crystal	space group	system	theory	remark	result	measured
ordered MoGe0.5Si1.5(110) surface	P4mm	film thickness 9.1 Å	r²SCAN+rVV10	-	electronic DOS in a window of about ±0.2 eV centered on the Fermi energy 0.403 states/eV per atom	-
CoCuRuTi3	P4mm	-	DFT (LDA)	-	electronic DOS in a window of about ±0.4 eV centered on the Fermi energy 0.925 states/eV per atom	-
AlBCu2Se4	I-4	Ni replacing B (Ni_B), site fraction 1/4	DD-RSH-CAM	doubtful: the moment doesn't fit the electron count, so bands are partly filled on this k-mesh	theoretical maximum bandgap in the neighbourhood of the Fermi energy 2.126 eV; theoretical energy gap between occupied and unoccupied states 0.000 eV; total spin magnetic moment of the cell 1.497 Bohr magnetons; largest on-site spin moment 1.731 Bohr magnetons	-
inverse Heusler CoFe2Ge(110) surface	-	film thickness 6.0 Å	PBEsol+DMFT	-	theoretical electronic band gap 0.00 eV	-
Co2FeNi2	I4mm	Au replacing Ni (Au_Ni) (next to 4 Fe and 8 Ni), 25% Au doping	DFT-r2SCAN	-	cell parameter a 2.541 Å; c-axis length 17.93 Å; avg. dopant–NN distance (12 neighbors) 2.609 Å; ΔV_atom/V_atom 6.648 %	-
ScRh6Ga5	Cmmm	-	DFT-r2SCAN	-	electronic DOS in a window of about ±0.4 eV centered on the Fermi energy 0.342 states/eV per atom	-
Ni5Pd2Pt	Pmm2	neutral Pt monovacancy (V_Pt), 32-atom host supercell	DFT-r2SCAN	-	average outward movement of the atoms coordinating the defect site -0.050 Å; largest displacement magnitude among host-lattice atoms 0.102 Å	-
AlCl6I	P2_1	Br replacing I (Br_I), site fraction 1/6	DD-RSH-CAM	-	theoretical maximum bandgap in the neighbourhood of the Fermi energy 4.461 eV; theoretical energy gap between occupied and unoccupied states 4.461 eV	-
Be3Se4Zn	P-43m	Bi replacing Se (Bi_Se), site fraction 1/32	HISS	-	theoretical maximum bandgap in the neighbourhood of the Fermi energy 1.536 eV; theoretical energy gap between occupied and unoccupied states 1.224 eV; total spin magnetic moment of the cell 1 Bohr magnetons; largest on-site spin moment 0.192 Bohr magnetons	-
ordered Mg0.2Zn0.8S0.6Te0.4	R3m	-	rev-vdW-DF2	doubtful: the gap is so narrow that the bands may be inverted	average electron effective mass 0.12 m_0	-
BaSc2HfO6	Pmc21	neutral Sc-on-Ba antisite, 40-atom cell, from the pure elements	DFT-PBEsol	-	E_form 0.37 eV	-
Fe3MnNi3Pt(110) surface	P4mm	film thickness 7.3 Å	DFT-HSE06	-	theoretical electronic band gap 0.00 eV	-
EuFe4Sb12	Im-3	-	DFT-PBEsol	not the ground state	cell parameter a 9.056 Å	a = 9.17 Å (polycrystal, powder X-ray diffraction)
AsLa8S3Se4	R-3m	neutral La monovacancy (V_La) (next to 3 S and 3 Se), vs. pure elements, 32 atoms/cell	PET-MAD-S 1.6 (machine-learned potential)	-	E_form 2.14 eV	-
HfPtSe3Te	C2/m	nanosheet, thickness of 2 layers	rev-vdW-DF2	-	cleaving energy 0.37 J/m²	-
B3InN4(11-20) surface	P3m1	film thickness 6.9 Å	mBEEF	doubtful: it includes the strain energy of another functional's geometry	γ_surf -1.00 J/m²	-
ordered W0.5Mo0.5Ge0.5Si1.5	Cmcm	-	DFT-PBEsol	-	bulk elastic modulus 216 GPa	-
Lu4O2S2Te3	C2	-	DFT-HSE06	doubtful: the k-mesh, or the interpolation on it, may be too coarse	onset of the high-absorption region (α ≥ 10/μm) 1.768 eV; reflectance (589 nm) 36.84 %; refractive index at 589 nm 2.866; imaginary part of the refractive index at 589 nm 1.790	-
Y8SbAs3Te4	R-3m	neutral H interstitial, 32-atom cell	DFT-r2SCAN	-	electronic DOS in a window of about ±0.4 eV centered on the Fermi energy 0.344 states/eV per atom	-
AgCoF4(010) surface	Cmmm	film thickness 3.6 Å	r²SCAN+rVV10	not the ground state	IP 7.35 eV	-
Heusler Pd2ScSn(110) surface	Fm-3m	film thickness 4.6 Å	r²SCAN+SOC	-	γ_surf 1.17 J/m²	-
Au2Ag7	P-62m	-	DFT-PBEsol	-	electronic DOS in a window of about ±0.4 eV centered on the Fermi energy 0.279 states/eV per atom	-
AgIn2Sn2(110) surface	I4mm	film thickness 11.5 Å	DFT-PBEsol	-	theoretical electronic band gap 0.00 eV	-
Bi2Pd4Sr	I4/mcm	-	r²SCAN+D3(BJ)-ATM+SOC	-	electronic DOS in a window of about ±0.4 eV centered on the Fermi energy 0.497 states/eV per atom	-